Calculated properties

BEEF-vdW run on Rb2NaHoF6 (space group I4/m) finished: maximum local spin moment = 3.836 μ_B
PBEsol+SOC run on LiGdO2 (space group Pnma) finished: maximum local spin moment = 6.732 μ_B, largest magnitude of the atomic orbital moment μL = 0.016 μ_B
mBEEF run on Y2MnSe4 (space group I41/amd) finished: maximum local spin moment = 4.473 μ_B
HSE12s run on Fe5O8(100) surface (space group C2/m), t_film = 9.5 Å finished: maximum local spin moment = 4.259 μ_B
MS0 run on delafossite AgInO2 (space group R-3m), Sb substitutional on Ag (Sb(Ag)), on 1 of 7 sublattice sites (remark: doubtful: differences from other cells or methods may come from unequal k-meshes, smearings or other settings) finished: maximum local spin moment = 0.423 μ_B
r2SCAN+SOC run on NiWO4 (space group P21/c) finished: maximum local spin moment = 1.649 μ_B, largest magnitude of the atomic orbital moment μL = 0.084 μ_B [experiment: NiWO4 (P2/c): ordered moment = 2.25 μB (for Ni, by neutron diffraction, on a single crystal)]
r2SCAN run on Rb2PuCl6(10-10) surface (space group P-3m1), t_film = 18.8 Å finished: maximum local spin moment = 4.099 μ_B
HSE06 run on HfVO4(001) surface (space group P21/c), t_film = 9.7 Å finished: maximum local spin moment = 0.817 μ_B
PBEsol run on Ti2W3C2N3 (space group P3m1) (remark: doubtful) finished: maximum local spin moment = 0.114 μ_B
r2SCAN run on MgV2Cl6 (space group C2/m), sheet, 1 layer (remark: not the ground state) finished: maximum local spin moment = 2.625 μ_B
HSE06 run on BaMoF6(11-20) surface (space group R-3m), t_film = 11.2 Å finished: maximum local spin moment = 1.270 μ_B
rMS-RPBEl run on polar orthorhombic ZrO2, Re substitutional on Zr (Re(Zr)), on 1 of 8 sublattice sites (remark: doubtful: differences from other cells or methods may come from unequal k-meshes, smearings or other settings) finished: maximum local spin moment = 2.394 μ_B
r2SCAN run on NbVO4 (space group Pmc21) finished: maximum local spin moment = 1.569 μ_B
r2SCAN run on Co2Se3, (0001)-cut slab, roughly 10 Å in thickness, outermost Co sites occupied by Cr (remark: doubtful: a label or description may not fit the structure that was computed) finished: maximum local spin moment = 2.947 μ_B
r2SCAN run on Na3Ca2TaO6 (space group Fddd), Cl substitutional on O (Cl(O)) (site 1 of 2), on 1 of 12 sublattice sites (remark: doubtful: differences from other cells or methods may come from unequal k-meshes, smearings or other settings) finished: maximum local spin moment = 0.423 μ_B
PBEsol run on ZnOsF6 (space group P3) (remark: doubtful) finished: maximum local spin moment = 1.826 μ_B
GAM run on ZnReF6(11-20) surface (space group R-3), t_film = 12.9 Å finished: maximum local spin moment = 2.429 μ_B
HSE06 run on MnAuO3(100) surface (space group P21/m), t_film = 13.3 Å (remark: not the ground state) finished: maximum local spin moment = 3.459 μ_B
PBEsol run on Ni2Ge3O8(110) surface (space group C2/m), t_film = 14.6 Å finished: maximum local spin moment = 1.559 μ_B
LDA+U run on VOCl (space group Pmmn) finished: maximum local spin moment = 1.855 μ_B [experiment: ordered moment = 1.3 μB (for V, roughly, at 2 K, by neutron diffraction, on a powder)]
PBEsol+U run on Pu2SOF2 (space group P-4m2) (remark: doubtful: the result may have an error that comes from the set-up or the analysis) finished: maximum local spin moment = 4.531 μ_B
LDA run on MnGe2Cl6 (space group C2/m) finished: maximum local spin moment = 4.542 μ_B
HISS run on TiV2Se6, neutral Ti antisite on the vanadium site (Ti(V)) in a sheet, 27-atom supercell finished: maximum local spin moment = 1.811 μ_B
r2SCAN+rVV10 run on BaFeO6I (space group P312) (remark: not the ground state) finished: maximum local spin moment = 4.050 μ_B
LDA run on LiMnZrS4 (space group Imma) finished: maximum local spin moment = 3.654 μ_B
HSE12 run on VSe2 (space group P63/mmc) finished: maximum local spin moment = 1.728 μ_B
HSEsol run on Sm2BiO2 (space group I4/mmm) finished: maximum local spin moment = 4.892 μ_B
PBEsol run on MgAl2O4 (space group Cmcm), C substituting for O (next to 3 Al), 6.25% C (remark: doubtful: two programs disagree under PBEsol) finished: maximum local spin moment = 0.989 μ_B
r2SCAN run on LaCu2F6(110) surface (space group C2/m), t_film = 3.7 Å finished: maximum local spin moment = 0.428 μ_B
r2SCAN+rVV10 run on MgNi2IrO6 (space group R3) (remark: doubtful) finished: maximum local spin moment = 1.373 μ_B
LDA+U run on VMoF6(10-10) surface (space group R-3), t_film = 4.5 Å finished: maximum local spin moment = 2.386 μ_B
optB88-vdW run on Mg2CuAs2O8(001) surface (space group P-1), t_film = 18.6 Å finished: maximum local spin moment = 0.578 μ_B